First-principles data

| Compound | Space group | System | Method | Remark | Result | lab value |
|---|---|---|---|---|---|---|
| β-lithium aluminide | #227 | +2% biaxial strain in the (111) plane | PBE | - | density of states within about 0.2 eV of the Fermi level 0.183 states/eV per atom; mean Fermi velocity 5.693 10⁵ m/s; energy relative to the unstrained cell 4.867 meV/atom; mean in-plane stress, positive in tension 2.379 GPa | - |
| rock-salt chromium nitride | #225 | - | PBE | not the ground state | density of states within about 0.2 eV of the Fermi level 1.010 states/eV per atom; mean Fermi velocity 2.225 10⁵ m/s; spin polarisation near the Fermi level 75.74 %; largest spin moment on one atom 2.598 μB | ordered moment = 2.4 μB (for Cr, in the orthorhombic phase below the Néel point, by neutron diffraction) |
| CGe₃ | #115 | - | PBEsol | - | density of states within about 0.2 eV of the Fermi level 0.073 states/eV per atom | - |
| Ir-Sn compound IrSn₂ | #225 | - | PBE | - | density of states within about 0.2 eV of the Fermi level 0.441 states/eV per atom; mean Fermi velocity 7.488 10⁵ m/s | - |
| ytterbium silicide YbSi | #63 | +3% biaxial strain in the (100) plane, other dimensions held | PBE | doubtful | density of states within about 0.2 eV of the Fermi level 0.397 states/eV per atom; mean Fermi velocity 4.174 10⁵ m/s; energy relative to the unstrained cell 16.64 meV/atom | - |
| zirconium nickel germanide ZrNiGe₂ | #31 | +2% biaxial strain in the (010) plane | PBE | - | density of states within about 0.2 eV of the Fermi level 0.411 states/eV per atom | - |
| vanadium bismuth aluminum oxide VBiAl₂O₆ | #146 | on the lattice of ScBiAl2O6 | r2SCAN | - | density of states within about 0.2 eV of the Fermi level 0.454 states/eV per atom; spin polarisation near the Fermi level 100 %; largest spin moment on one atom 1.905 μB | - |
| nickel copper silicide Ni₃Cu₃Si₂ | #166 | - | PBE | - | density of states within about 0.2 eV of the Fermi level 0.412 states/eV per atom | - |
| B₂NSb | #160 | - | AM05 | - | density of states within about 0.2 eV of the Fermi level 0.200 states/eV per atom; mean Fermi velocity 4.203 10⁵ m/s | - |
| hafnium titanium niobium nitride HfTiNb₂N₄ | #10 | +1% uniaxial strain along [001] | PBE | - | density of states within about 0.2 eV of the Fermi level 0.397 states/eV per atom | - |
| Fe-Ni compound Fe₇Ni | #12 | - | PBE | - | density of states within about 0.2 eV of the Fermi level 0.891 states/eV per atom; spin polarisation near the Fermi level -1.71 %; largest spin moment on one atom 2.534 μB | - |
| Mg4CuO5 | I4/mmm | - | PW91 | - | density of states within about 0.2 eV of the Fermi level 0.301 states/eV per atom | - |
| Fe-Pd-Pt-Ni compound FePd₂PtNi₄ | #99 | - | PBE | - | density of states within about 0.2 eV of the Fermi level 1.244 states/eV per atom; spin polarisation near the Fermi level -59.51 %; largest spin moment on one atom 3.026 μB | - |
| cobalt tin silicide Co₃Sn₃Si | #8 | +1% biaxial strain in the (001) plane | LDA | - | density of states within about 0.2 eV of the Fermi level 0.603 states/eV per atom; energy relative to the unstrained cell 1.796 meV/atom; mean in-plane stress, positive in tension 1.658 GPa | - |
| Hf-V-Ni compound HfVNi₆ | #187 | - | PBE | - | density of states within about 0.2 eV of the Fermi level 0.696 states/eV per atom; spin polarisation near the Fermi level 36.89 %; largest spin moment on one atom 0.562 μB | - |
| GaNaSeTe | #186 | on the lattice of InGaSeTe | PBE+D3(BJ) | - | density of states within about 0.2 eV of the Fermi level 0.921 states/eV per atom | - |